GeSiO₄ (space group I-4, No. 82), +1.2% isotropic strain within the (110) plane | revTPSS (remark: doubtful) | mh* (harmonic average over directions): 4.851 m_e
Th₂P₂SeS (space group P2₁/m, No. 11), under 4 GPa | r2SCAN | a-axis length: 8.015 Å | b: 3.978 Å | cell length c: 8.186 Å | ρ_calc: 8.106 g cm⁻³ | nearest-neighbor distance averaged over all atoms: 2.832 Å | shortest P–neighbor distance in the first coordination shell: 2.614 Å
GeS, 2D form, in the unit cell of SnS | PBE+SOC | mh* (harmonic average over directions): 1.187 m_e
PbSi2N4 (space group P21/m) | PBE | electron effective mass m*: 0.43 m_e
WMo3S3Se5 (space group P3m1) | HSE06@PBE | calculated band gap Eg: 0.78 eV
FePS3 (space group C2/m) | vdW-DF-C09 (remark: not the ground state) | maximum local spin moment: 3.057 μ_B; vs expt.: ordered moment 4.52 μB (monoclinic layered, single crystal, for Fe, 2 K, single-crystal neutron diffraction)
Ni₄Cu₅Sn₃ (space group P3m1, No. 156) | LDA | formation enthalpy: -0.11 eV per atom
Pt₃NiGeSi₃ (space group Pm, No. 6) | MACE-MPA-0 (machine-learned potential) | Hill shear modulus: 64.23 GPa | E_Hill: 171.3 GPa